Calculated properties

| compound | space group | theory | remark | calculated bandgap energy [eV] | measured |
|---|---|---|---|---|---|
| RbMg2Cd2Sb3 | P-4m2 | HSE06 hybrid DFT | - | 0.95 | - |
| Ba3Tm2ReO9 | P-3m1 | HSE06 hybrid DFT | 4f levels left out | 1.17 | - |
| MgCa5Cl12 | C2/m | r2SCAN+rVV10 | - | 5.70 | - |
| NiYCsCl6 | P312 | HSE06 hybrid DFT | - | 4.66 | - |
| Rb2Cs3Cl3F2 | I4/mmm | r2SCAN+rVV10 | - | 5.08 | - |
| InIr2La6 | C2/m | r2SCAN meta-GGA | - | 0.00 | - |
| InNi4La2P3 | P-4m2 | HSE06 hybrid DFT | - | 0.00 | - |
| C19H15N3O3 | P-1 | HSE06 hybrid DFT | - | 3.23 | - |
| Mn3NaI8 | R-3m | HSE06 hybrid DFT | - | 0.00 | - |
| NiTi4Si4 | Pnma | r2SCAN meta-GGA | - | 0.00 | - |
| BaTi2O5 | C2 | HSE06 hybrid DFT | - | 3.68 | optical gap 3.4 eV (roughly, at an unstated temperature, from the optical absorption edge, on a single crystal) |
| NpSc2K3Te6 | C2/m | HSE06 hybrid DFT | - | 1.58 | - |
| Zr7CeO16 | P1 | r2SCAN meta-GGA | - | 2.33 | - |
| Tl2CrUCl8 | P-1 | HSE06 hybrid DFT | - | 2.52 | - |
| HgS | Pm-3n | HSE06 hybrid DFT | - | 0.68 | HgS (α (trigonal)): band gap 2.0 eV |
| SnIn4HgS8 | R3m | HSE06 hybrid DFT | - | 0.00 | - |